First-principles data

FeSn2 (iron distannide) (space group I4/mcm) ((001)-plane biaxial strain: -0.8%) was studied in r2SCAN+rVV10, where its density of states within about 0.2 eV of the Fermi level equals 0.431 states/eV per atom, its spin polarisation near the Fermi level equals -1.36 % and its largest spin moment on one atom equals 2.289 μB. Experimentally, unstrained FeSn2 (I4/mcm) has an ordered moment of 1.7 μB (for Fe, at 5 K).
Y2MnZn4Ga3 (space group P-4m2) was studied in DFT (r2SCAN), where its density of states within about 0.2 eV of the Fermi level equals 0.340 states/eV per atom, its spin polarisation near the Fermi level equals -1.56 %, its shear modulus (Hill average) equals 49.72 GPa, its Young's modulus (Hill average) equals 125.0 GPa, its elastic constant C11 equals 145.3 GPa and its elastic constant C12 equals 46.64 GPa.
Within DFT (r2SCAN), L12 TiPt3 ([001] axis strained by +1%, remaining dimensions unchanged) (remark: doubtful) is found to have a density of states within about 0.2 eV of the Fermi level of 0.389 states/eV per atom and a mean Fermi velocity of 2.644 10⁵ m/s.
Within optB86b-vdW, V3GeN (space group Cmcm) ((001)-plane biaxial strain: +3.6%) is found to have a density of states within about 0.2 eV of the Fermi level of 0.808 states/eV per atom.
Within MGGAC, VSi2 (vanadium disilicide) (space group Fm-3m) is found to have a density of states within about 0.2 eV of the Fermi level of 0.773 states/eV per atom, a mean Fermi velocity of 4.833 10⁵ m/s, a spin polarisation near the Fermi level of 55.39 % and a largest spin moment on one atom of 2.049 μB.
Within DFT (r2SCAN), Sn3CuO4 (space group Amm2) is found to have a density of states within about 0.2 eV of the Fermi level of 0.218 states/eV per atom.
Within r2SCAN-L, GaSe (gallium(II) selenide) (space group F-43m) is found to have a density of states within about 0.2 eV of the Fermi level of 0.752 states/eV per atom, a mean Fermi velocity of 4.013 10⁵ m/s and an energy relative to the I4/mmm structure of 197.8 meV/atom.
Within rev-vdW-DF2, A7 elemental phosphorus (space group R-3m) (under uniaxial strain of +0.5% in the [1-100] direction) is found to have a density of states within about 0.2 eV of the Fermi level of 0.141 states/eV per atom, an energy relative to the unstrained cell of 0.138 meV/atom and a uniaxial stress, positive in tension of 0.566 GPa.
Pt2Pb3 (space group P-3m1) was studied in r2SCAN+SOC, where its density of states within about 0.2 eV of the Fermi level equals 0.467 states/eV per atom.
TeSe (space group F-43m) was studied in r2SCAN-L, where its density of states within about 0.2 eV of the Fermi level equals 0.990 states/eV per atom, its mean Fermi velocity equals 4.462 10⁵ m/s and its energy relative to the P1 structure equals 545.2 meV/atom.
V3GaC (space group Cmcm) was studied in optB88-vdW, where its density of states within about 0.2 eV of the Fermi level equals 0.632 states/eV per atom.
Mn3Ni (space group I4/mmm) was studied in DFT (r2SCAN), where its density of states within about 0.2 eV of the Fermi level equals 0.585 states/eV per atom, its spin polarisation near the Fermi level equals -55.20 % and its largest spin moment on one atom equals 3.251 μB.
ordered Ba0.5Ca0.5Mn2Sb2 (space group Pm) (keeping the BaCaMn4Bi4 lattice) was studied in hybrid DFT (HSE06), where its density of states within about 0.2 eV of the Fermi level equals 0.253 states/eV per atom, its spin polarisation near the Fermi level equals 54.45 % and its largest spin moment on one atom equals 4.319 μB.
Within HSE06+D3(BJ), NbWMoS6 (space group P3m1) is found to have a density of states within about 0.2 eV of the Fermi level of 0.218 states/eV per atom, a shear modulus (Hill average) of 54.36 GPa, a Young's modulus (Hill average) of 131.1 GPa, an elastic constant C11 of 256.3 GPa, an elastic constant C12 of 68.14 GPa and an elastic constant C13 of 14.85 GPa.
Within DFT (r2SCAN), PdNi3B2 (space group Fmm2) (under uniaxial strain of -2% in the [100] direction) is found to have a density of states within about 0.2 eV of the Fermi level of 0.573 states/eV per atom, an energy relative to the unstrained cell of 3.126 meV/atom and a uniaxial stress, positive in tension of -5.056 GPa.
CaSb2RuO6 (space group R3) was studied in rVV10, where its density of states within about 0.2 eV of the Fermi level equals 0.418 states/eV per atom, its spin polarisation near the Fermi level equals -97.95 % and its largest spin moment on one atom equals 1.328 μB.
Within WC, Ni4Cd3Al (space group I4/mmm) (keeping the Pd4Cd3Al lattice) is found to have a density of states within about 0.2 eV of the Fermi level of 0.618 states/eV per atom.
CuSnPAs (space group I212121) was studied in DFT (r2SCAN), where its density of states within about 0.2 eV of the Fermi level equals 0.477 states/eV per atom.
Within DFT (LDA), BaZnInGa2 (space group Imm2) is found to have a density of states within about 0.2 eV of the Fermi level of 0.357 states/eV per atom.
L21 Co2MnGa (under uniaxial strain of -1.6% in the [110] direction) was studied in DFT (r2SCAN), where its density of states within about 0.2 eV of the Fermi level equals 0.570 states/eV per atom, its mean Fermi velocity equals 2.295 10⁵ m/s, its spin polarisation near the Fermi level equals 30.53 % and its largest spin moment on one atom equals 2.829 μB. As measured, unstrained Co2MnGa (L21, Fm-3m) has an ordered moment of 3 μB (for Mn).
Cr3Ir4 (space group I4/mmm) was studied in DFT (r2SCAN), where its density of states within about 0.2 eV of the Fermi level equals 0.898 states/eV per atom.
AlB2-type TiB2 (space group P6/mmm) was studied in r2SCAN+rVV10, where its density of states within about 0.2 eV of the Fermi level equals 0.129 states/eV per atom.
Within WC, rock-salt indium(III) phosphide (space group Fm-3m) is found to have a density of states within about 0.2 eV of the Fermi level of 0.547 states/eV per atom and a mean Fermi velocity of 7.446 10⁵ m/s.
Within HISS, FeNi2Ga (space group P4/mmm) is found to have a density of states within about 0.2 eV of the Fermi level of 0.208 states/eV per atom, a spin polarisation near the Fermi level of 11.91 % and a largest spin moment on one atom of 3.241 μB.